MS2 gives MnCoF₄ (space group Cmmm, No. 65) (ε_[100] = +1.6%, uniaxial) a maximum local spin moment of 4.571 Bohr magnetons.

PET-OMat-S (machine-learned potential) gives VMn₃O₈ (space group C2/m, No. 12) a bulk modulus B of 182 GPa.

GGA-PBE predicts that MgTa2O6 (space group P42/mnm) has a calculated bandgap energy of 2.85 eV. In the lab, MgTa2O6 (P42/mnm) shows an optical gap of 4.28 eV (at an unstated temperature, from the absorption edge in transmission, on a single crystal).

PET-OMat-S (machine-learned potential) gives Zn₆SSe₂Te₃ (space group P3m1, No. 156) a bulk modulus B of 49 GPa.

LDA gives AlV (space group P-6m2, No. 187) a cell volume per atom of 13.7 Å³ per atom.

LDA gives Ge₂SiN₄ (space group Pm, No. 6) an average electron effective mass of 0.35 m_0.

GGA-PBE predicts that Mn₂GaAl (space group Pmmm, No. 47) ((100)-layered antiferromagnetic order) has a ρ of 6.319 g/cm3 and a mean distance to the closest neighbouring atom of 2.657 Å.

PET-OMat-S (machine-learned potential) gives Ni₂PAsS₂ (space group P2₁, No. 4) a VRH shear modulus G of 59.94 GPa and a Hill-averaged Young's modulus of 151.2 GPa.